{"compound": "Fe2PtPd", "space_group": "P4/mmm", "system": "spins alternating (110) planes", "method": "PW91", "magnetization M [Bohr magnetons per atom]": 0.00}
{"compound": "tetragonal Sr2IrO4", "space_group": "I4/mmm", "measured": "Sr2IrO4 (I41/acd): volume 13.89 Å³/atom (diffraction)", "method": "PBE", "V/N [Å³/atom]": 14.2}
{"compound": "Bi2Sb4Se6Te3", "system": "two-dimensional (2D) nanosheet, +1.2% biaxial strain in its plane", "method": "GLLB-SC", "effective mass of electrons [m_0]": 0.12}
{"compound": "orthorhombic In3GaPSb3", "space_group": "Pmm2", "method": "SCAN", "calculated E_gap [eV]": 0.00}
{"compound": "rhombohedral In2Ga2AlN5", "space_group": "R-3m", "method": "MACE-MPA-0 (machine-learned potential)", "lowest ω_opt(Γ) (< 0 if imaginary) [cm-1]": 60.21}
{"compound": "NaLiS2", "space_group": "P3m1", "system": "-0.75% biaxial strain in the (0001) plane", "method": "PBEsol", "effective mass of electrons [m_0]": 0.47}
{"compound": "rhombohedral InGaAsSb", "space_group": "R3m", "method": "PBE", "formation energy per atom [eV atom⁻¹]": -0.21}
{"compound": "rhombohedral ScBi2FeO6", "space_group": "R3", "system": "+2% biaxial strain in the (0001) plane", "method": "PET-OMat-S (machine-learned potential)", "remark": "not the ground state", "V/N [Å³/atom]": 13.9}
{"compound": "monoclinic Ni8GeSi7", "space_group": "Pm", "method": "PBE", "N(E) within ~0.4 eV of EF [states/eV per atom]": 0.291}
{"compound": "orthorhombic LiMnPO4", "space_group": "Pnma", "measured": "volume 10.81 Å³/atom (diffraction)", "method": "PW91", "V/N [Å³/atom]": 11.0}
{"compound": "trigonal GaAlN2", "space_group": "P3m1", "system": "+4.5% biaxial strain in the (0001) plane, other dimensions held", "method": "HSE06@PBE", "calculated smallest direct gap [eV]": 3.361}
{"compound": "Fe2CoNi", "space_group": "R-3m", "method": "PBEsol", "formation energy per atom [eV atom⁻¹]": 0.05}
{"compound": "monoclinic LuGaAl2O6", "space_group": "Cm", "method": "PBEsol", "V/N [Å³/atom]": 11.2}
{"compound": "rutile TiO2", "space_group": "P42/mnm", "system": "-0.75% uniaxial strain along [001]", "method": "Buckingham (force field)", "total energy per atom referenced to zero strain [meV per atom]": 0.654, "uniaxial stress σ (positive in tension) [GPa]": -2.767}
{"compound": "cubic Cd3In", "space_group": "Pm-3m", "method": "LDA", "remark": "without LO-TO splitting", "ω_max(Γ) [cm-1]": 143}
{"compound": "orthorhombic LiYZnP2", "space_group": "Pmmm", "method": "PET-OMAD-S (machine-learned potential)", "formation energy per atom [eV atom⁻¹]": -0.78}